DFT results

Cs2Pt3Se4 in R-3m; HSEsol; calculated energy band gap 2.36 eV
CoCrO4 in Cmcm, #63; r²SCAN+rVV10; calculated energy band gap 0.53 eV
VFeCoGe in F-43m; r²SCAN; calculated energy band gap 0.00 eV
ScAlF6 in Fm-3m; DD-r²SCANH; calculated energy band gap 13.88 eV
RbHgF3 in P63/mmc; HSE; calculated energy band gap 3.94 eV
Na2(N3)F in C2/c, #15; HSE; calculated energy band gap 5.59 eV
Mg3PN in R-3c; HSE; calculated energy band gap 2.39 eV
Au2(Se2O5)(SeO3)2 in C2/c, #15; r²SCAN+rVV10; calculated energy band gap 1.99 eV
ThIr2B2 in I4/mmm, #139; r²SCAN; calculated energy band gap 0.00 eV
KAgAuP3 in Cc; HSE; calculated energy band gap 1.22 eV
TlBa2SbO6 in P-3m1, #164; HSE; calculated energy band gap 2.19 eV
Re2Os2IrAl5 in P4mm, #99; r²SCAN; calculated energy band gap 0.00 eV
InSCl in R3m, #160; r²SCAN+rVV10; calculated energy band gap 2.74 eV
SrIn2Se4 in Cccm, #66; r²SCAN; calculated energy band gap 2.23 eV
Lu13Ni6 in Im-3, #204; r²SCAN; calculated energy band gap 0.00 eV
RbLaTe4 in P4/nbm, #125; HSE; calculated energy band gap 1.03 eV
NaAgF4 in I4/mcm, #140; r²SCAN+rVV10; calculated energy band gap 1.79 eV
BiOF in Pnma, #62; HSE; calculated energy band gap 4.74 eV; vs experiment: BiOF (P4/nmm): band gap = 3.64 eV
BeGeN2 in Pna21; HSE; calculated energy band gap 5.10 eV; vs experiment: BeGeN2 (Pmc21): band gap = 4.9 eV (powder, diffuse reflectance)
Li2FeO3 in C2, #5; r²SCAN+U; calculated energy band gap 1.11 eV
RbReO4 in I41/a; HSE; calculated energy band gap 5.82 eV
Sr2LuSbO6 in Fm-3m; r²SCANh; calculated energy band gap 5.45 eV
GeAs2O5 in I-4, #82; GGA-PBE; calculated energy band gap 3.92 eV
Rb2MgCl4 in I4/mmm; r²SCAN0; calculated energy band gap 7.44 eV
LiMnAs in Pnma, #62; HSE; calculated energy band gap 1.32 eV
Li4SbF7 in F-43m, #216; HSE; calculated energy band gap 5.69 eV
NaMgF3 in P213, start: r²SCAN; GW (G₀W₀@r²SCAN); calculated energy band gap 11.61 eV
Ba3Sn2O4Te3 in R3m, #160; DD-r²SCANH with spin-orbit coupling; calculated energy band gap 2.85 eV
Rb2KYF6 in Fm-3m, #225; HSE; calculated energy band gap 8.24 eV
RbKAg2Te2 in P4mm, #99; HSEsol; calculated energy band gap 1.52 eV
Bi2ThO3F4 in P6_3/mmc, #194; HSE; calculated energy band gap 4.19 eV
BaCd2Sb2 in P-3m1, #164; HSE; calculated energy band gap 0.53 eV